InGaPAs (Cm), -2.25% equibiaxial strain in (001), other strain components zero | PBEsol+D3 | E(ε) − E(0) 12.60 meV atom⁻¹ | mean biaxial stress (tension positive) -3.958 GPa
MnPdNi2 (I4/mmm) | GGA-PBE | density of states within about 0.2 eV of the Fermi energy 1.342 states/eV per atom | mean Fermi speed 2.046 10⁵ m/s | near-E<sub>F</sub> spin polarization -41.77 % | maximum local spin moment 3.547 Bohr magnetons
Ni3Te2 (P21/m), +1% biaxial strain in the (001) plane | GGA-PBEsol | unit cell dimension a 6.062 Å | unit-cell edge length b 3.778 Å | unit cell dimension c 7.355 Å | mass density 8.507 g/cm3 | mean distance to the closest neighbouring atom 2.510 Å | minimum first-shell distance around Ni 2.477 Å [expt.: Ni3Te2 (P21/m): a = 7.538, b = 3.793, c = 6.088 Å (database entry of the structure in J. Alloys Compd. 376, on the paper's own axes)]
CaCd<sub>2</sub>P<sub>2</sub> (P-3m1), in the unit cell of CaCd<sub>2</sub>As<sub>2</sub> | PET-OMAD-S (machine-learned potential) | lowest Γ-point phonon frequency excluding acoustic modes (imaginary reported as negative) 67.64 cm^-1
Si<sub>2</sub>GeN<sub>4</sub> (P2<sub>1</sub>/m), -2% uniaxial deformation along [010] | PBE+D3(BJ) (remark: doubtful) | electron band mass 0.54 m_0
anti-CdCl2-type Cs<sub>2</sub>O | SevenNet-l3i5+D3(BJ) (machine-learned potential) | E<sub>form</sub> -1.10 eV per atom [expt.: formation enthalpy = -82.1 kcal/mol (298 K)]
Mg<sub>3</sub>Zn<sub>2</sub>O<sub>5</sub> (I4/mmm), at a pressure of 20 GPa | LDA | volume 8.4 A^3/atom
Y<sub>2</sub>Sc<sub>2</sub>AlIn<sub>3</sub>N<sub>8</sub> (P2), -0.75% uniaxial deformation along [001] | GGA-PBE | volume 12.6 A^3/atom
Mo2Se3Te (Imm2), -1.5% biaxial strain in the (010) plane | r2SCAN+D3(BJ) | longest center-to-vertex distance in the Se coordination polyhedron 2.529 Å | ε<sub>⊥</sub> (normal to the (010) plane) 0.773 %
GeBi<sub>2</sub>S<sub>2</sub>Te<sub>2</sub>, two-dimensional (2D) nanosheet, ΔL/L<sub>0</sub> = +3.2% along the in-plane direction orthogonal to a shortest lattice vector, other dimensions clamped | HSE | theoretical VBM–CBM gap 1.16 eV
Sr2ZrSi2O8 (P4bm) | SevenNet-l3i5 (machine-learned potential) | lowest Γ-point phonon frequency excluding acoustic modes (imaginary reported as negative) -49.10 cm^-1
Bi<sub>2</sub>RuAlO<sub>6</sub> (R-3) | MACE-MPA-0 (machine-learned potential) | bulk elastic modulus 113 GPa
In<sub>2</sub>GaN<sub>3</sub> (P3m1) | r²SCAN | bulk elastic modulus 152 GPa
ScB<sub>3</sub>N<sub>4</sub> (Imm2), in the unit cell of AlB<sub>3</sub>N<sub>4</sub> | GGA-PBE | density of states within about 0.2 eV of the Fermi energy 0.134 states/eV per atom
NiAg2In (P3m1), at 6 GPa | PET-OMat-S (machine-learned potential) | volume 16.5 A^3/atom
AlCu (P-6m2), +0.8% biaxial strain in the (0001) plane | SevenNet-l3i5 (machine-learned potential) (remark: without LO-TO splitting) | highest-frequency Γ mode without LO–TO splitting 299 cm^-1